First-principles data

## calcite-type zinc(II) carbonate
PBE+D3 results
heat of formation: -1.4 eV atom⁻¹
experiment: formation enthalpy = -812.78 kJ/mol (298.15 K)

## γ-copper monobromide [F-43m], structure from r2SCAN relaxation
DD-r2SCANH with spin-orbit coupling results
computed direct gap Eg^dir: 2.63 eV
experiment: band gap = 3.08 eV (γ, cubic, direct, at low temperature)

## Os [P63/mmc]
rVV10 results
elastic stiffness c33: 777 GPa
elastic stiffness c44: 241 GPa
elastic stiffness c66: 243 GPa
experiment: C33 = 819.9 GPa (single crystal, 300 K), C44 = 270 GPa (single crystal), C66 = 268 GPa (single crystal)

## La4FeSb2Se10 [Pbcm]
BLYP results
spin moment per Fe atom: 3.10 Bohr magnetons

## HgF [I4/mmm]
HSE06 hybrid DFT results
lattice parameter a: 3.838 Å
cell parameter along the c axis: 10.861 Å
experiment: a = 3.67, c = 10.9 Å (D3_1 type)

## In6S7 [P21/m]
r2SCAN0 results
computed energy gap: 1.7 eV
experiment: band gap = 0.93 eV (optical band-edge spectroscopy)

## cubic strontium difluoride [Fm-3m]
DFT (PBE) results
heat of formation: -3.9 eV atom⁻¹
experiment: formation enthalpy = -1216.3 kJ/mol (298 K)

## NaCl-type caesium hydride
r2SCAN meta-GGA results
effective isotropic shear modulus μ: 6.64 GPa
Young's modulus of a randomly oriented polycrystal: 16.2 GPa
effective isotropic Poisson ratio: 0.221
elastic stiffness c11: 24.7 GPa
elastic stiffness c33: 24.7 GPa